Pd6AlBi in P4/mmm (-1.5% uniaxial strain along [001]) was studied in PET-MAD-S 1.6 (machine-learned potential), where its average volume per atom equals 15.9 Å³/atom.

Within r2SCAN meta-GGA, orthorhombic HfTi<sub>3</sub>Si<sub>4</sub> in Pmmm (+1.5% biaxial strain in the (001) plane) is found to have a unit-cell edge length a of 3.757 Å, a lattice parameter b of 4.352 Å, a length of lattice vector c of 7.548 Å, a theoretical density of 5.846 g/cc, an average nearest-neighbor distance of 2.645 Å and a smallest first-neighbour distance of hafnium of 2.708 Å.

Within GGA-PBE, a 2D sheet of WMoO<sub>6</sub> (+1% uniaxial strain in its plane, at right angles to a shortest lattice vector) (remark: doubtful) is found to have an ionization energy of 8.82 eV.

Within GGA-PBE, orthorhombic TaNbAsP in Imm2 (+0.8% biaxial strain in the (001) plane) is found to have a longest Ta bond length in the first coordination shell of 2.627 Å and a relative change in the (001) interplanar spacing of -0.746 %.

rhombohedral ScInGa<sub>2</sub>O<sub>6</sub> in R3 was studied in GGA-PBE, where its m<sub>e</sub>* equals 0.29 m_e.

cubic VCoSi in F-43m (+3% biaxial strain in the (001) plane, other dimensions held) was studied in HSEsol, where its computed bandgap energy equals 1.36 eV.

tetragonal MgZnO<sub>2</sub> in P4/mmm was studied in r2SCAN meta-GGA, where its total energy with respect to the C2/m-ordered phase equals -0.435 meV per atom.

Within GGA-PBE, tetragonal SrPbTiSnO<sub>6</sub> in P4/nmm is found to have an average volume per atom of 13.2 Å³/atom.

orthorhombic IrCoSi<sub>2</sub> in Pmn2<sub>1</sub> (on the lattice of IrPtSi2) was studied in WC, where its density of states within about 0.2 eV of the Fermi energy equals 0.800 states/eV per atom.

Within MACE-MPA-0 (machine-learned potential), rhombohedral Bi<sub>2</sub>FeAlO<sub>6</sub> in R3 (remark: not the ground state) is found to have a polycrystalline shear modulus in the Voigt-Reuss-Hill approximation of 48.39 GPa, an E<sub>VRH</sub> of 125.8 GPa, an elastic tensor component C<sub>11</sub> of 220.6 GPa, an elastic tensor component C<sub>12</sub> of 106.4 GPa, an elastic tensor component C<sub>13</sub> of 38.21 GPa and an elastic tensor component C<sub>33</sub> of 164.9 GPa.

monoclinic Sc<sub>3</sub>Al<sub>2</sub>InN<sub>6</sub> in C2/m was studied in DFT-LDA, where its computed E<sub>g</sub>^dir equals 0.717 eV.

tetragonal CaSrZr<sub>2</sub>O<sub>6</sub> in P4/mmm was studied in GGA-PBE, where its average volume per atom equals 14.4 Å³/atom.

tetragonal RuTl<sub>3</sub> in P4<sub>2</sub>/mnm was studied in PET-OMat-S (machine-learned potential) (remark: without LO-TO splitting), where its highest Γ-point phonon frequency equals 193 1/cm.

Within rigid-ion Morse (force field), reidite (ZrSiO<sub>4</sub>) (-1% biaxial strain in the (100) plane) is found to have an average volume per atom of 9.8 Å³/atom. Experimentally, unstrained ZrSiO4 (I41/a) has a volume of 9.81 Å³/atom (diffraction).

Within PBE+D3(BJ), orthorhombic MgSn<sub>3</sub>O<sub>4</sub> in Pmm2 is found to have an enthalpy of formation of -1.56 eV atom⁻¹.

Within GGA-PBE, rhombohedral CaCo<sub>4</sub>O<sub>8</sub> in R-3m (+2% uniaxial strain along [0001]) (remark: doubtful) is found to have a density of states within about 0.4 eV of the Fermi energy of 0.550 states/eV per atom.

Within PBE+D3(BJ), hexagonal InS in P6<sub>3</sub>/mmc (on the lattice of InSe) is found to have an elastic tensor component C<sub>13</sub> of 1.87 GPa, an elastic tensor component C<sub>33</sub> of 5.67 GPa and an elastic tensor component C<sub>44</sub> of 5.20 GPa.

Within GGA-PBE, wurtzite GaN (+4.5% biaxial strain in the (0001) plane) (remark: without LO-TO splitting) is found to have a highest Γ-point phonon frequency of 625 1/cm. In experiments on unstrained GaN (P63mc), the highest zone-centre phonon is 692 cm⁻¹ (300 K, inelastic x-ray scattering).

Within DFT-LDA, hexagonal SiGe in P-6m2 (+2.4% biaxial strain in the (10-10) plane) is found to have a strain energy E<sub>s</sub> of 13.88 meV per atom and an average in-plane normal stress (+ tensile, − compressive) of 4.302 GPa.

trigonal WMoSe<sub>3</sub>Te in P3m1 (-3.6% biaxial strain in the (0001) plane, other dimensions held) was studied in DFT-LDA, where its m<sub>e</sub>* equals 0.51 m_e.

WTaSi in Cmcm was studied in MACE-MPA-0 (machine-learned potential) (remark: doubtful: it relaxed to a cell whose proportions differ from the given one's by over 8%), where its enthalpy of formation equals 0.03 eV atom⁻¹.

Within GGA-PBE, trigonal InGa<sub>2</sub>P<sub>3</sub> in P3m1 (-3.6% biaxial strain in the (11-20) plane) is found to have a softest optical mode frequency at q = 0 (negative if unstable) of 50.79 1/cm.

Within MACE-MPA-0 (machine-learned potential), cubic GaSb (+4.5% biaxial strain in the (001) plane) (remark: without LO-TO splitting) is found to have a highest Γ-point phonon frequency of 189 1/cm. When unstrained GaSb (zinc blende, F-43m) is measured, the highest zone-centre phonon is 225.6 cm⁻¹ (Raman scattering).

Within GGA-PBE, tetragonal Fe<sub>2</sub>Co<sub>2</sub>PtNi in P4mm (+1.2% biaxial strain in the (001) plane) is found to have a relative change in the (001) interplanar spacing of -1.663 %.